| Formula | Space group | System | Functional | Calculated E<sub>g</sub> (direct) [eV] | experimental value |
|---|---|---|---|---|---|
| orthorhombic B<sub>8</sub>N<sub>7</sub>P | #42 | - | HSE06@PBE | 3.208 | - |
| Pb3SeO6 | Cmcm | - | rVV10 | 1.676 | - |
| trigonal GeSi<sub>5</sub> | #156 | - | WC | 0.666 | - |
| wurtzite AlAs | P63mc | -0.75% uniaxial strain along [1-100] | HSE06 | 2.571 | unstrained AlAs (F-43m): smallest direct gap = 3.0 eV (approximate) |
| Pb2ZrSnO6 | Pmm2 | +1% biaxial strain in the (001) plane | PBE | 2.172 | - |
| wurtzite CdTe | P63mc | +1% uniaxial strain along [1-100] | PBE0@PBE | 2.211 | CdTe (wurtzite, P63mc): band gap = 1.53 eV (nanostructure, micro-photoluminescence) |
| tetragonal CsRbF<sub>2</sub> | #123 | - | HSE06@PBE | 7.145 | - |
| PbZn2SeTe2 | Cm | - | r2SCAN+rVV10 | 1.185 | - |